Computed values

We ran DFT (PBE) on NaBiO2 in C2/c (-0.75% uniaxial strain along [001]) and found that its lattice parameter a is 7.347 Å, its lattice parameter b is 7.330 Å, its cell parameter along the c axis is 5.937 Å, its density ρ is 6.836 g/cm³, its average nearest-neighbor distance ⟨dNN⟩ is 2.215 Å and its distance from bismuth to the closest atom in its first coordination shell is 2.138 Å. In the lab, NaBiO2 (C2/c) shows a = 7.392, b = 7.255, c = 5.882 Å (diffraction, on the paper's own axes). We ran DFT (PBEsol) on BaTiO3 in Amm2, no. 38 (+0.75% biaxial strain parallel to (010)) and found that its lattice parameter a is 3.984 Å, its lattice parameter b is 5.637 Å, its cell parameter along the c axis is 5.715 Å, its density ρ is 6.034 g/cm³, its average nearest-neighbor distance ⟨dNN⟩ is 2.074 Å and its distance from barium to the closest atom in its first coordination shell is 2.769 Å. When BaTiO3 (Amm2) is measured, a = 3.99, b = 5.669, c = 5.682 Å (diffraction, on the paper's own axes). When unstrained BaTiO3 (phase not stated) is measured, the density is 6.017 g/cm³ (annealed commercial powder, X-ray diffraction). We ran LAK on Gd2BiO2 in I4/mmm, no. 139 and found that its near-Fermi-level density of states (DOS, window half-width ≈ 0.2 eV) is 0.126 states/eV per atom, its spin polarization near EF is -2.27 % and its largest on-site spin moment is 6.712 μB. When BaSrTi2O6 in Amm2, no. 38 (-1.5% biaxial strain parallel to (001)) is calculated with PET-MAD-S 1.6 (machine-learned potential), the energy difference ΔE with respect to the unstrained lattice is 5.116 meV per atom and the mean in-plane stress σ∥ (positive = tensile) is -4.089 GPa. When Cd2SeS in P-4m2, no. 115 is calculated with PBEsol+D3(BJ), the mean atomic volume is 25.5 Å³/atom. We ran rev-vdW-DF2 on W2Mo2Se3Te5 in P3m1 (+0.8% biaxial strain in the (0001) plane) and found that its theoretical band gap Eg is 0.16 eV. We ran PET-OMAD-S (machine-learned potential) on TaGe in P63/mmc (at 4 GPa, started as NiAs type) and found that its mean atomic volume is 16.1 Å³/atom. When scheelite-type HfGeO4 is calculated with DFT (PBE), the theoretical band gap Eg is 4.30 eV. When Rb3MnNi2F9 in P63/mmc, no. 194 is calculated with r2SCAN meta-GGA, the largest on-site spin moment is 4.570 μB. When Hf2TiO6 in I4/mmm (at 4 GPa) is calculated with WC, the theoretical min. direct gap is 1.445 eV. We ran PBE+U on Cr8AgO13 in R-3 and found that its lattice parameter a is 7.824 Å and its cell parameter along the c axis is 13.92 Å. We ran rSCAN on GeSiO4 in I-4, no. 82 and found that its theoretical min. direct gap is 5.349 eV.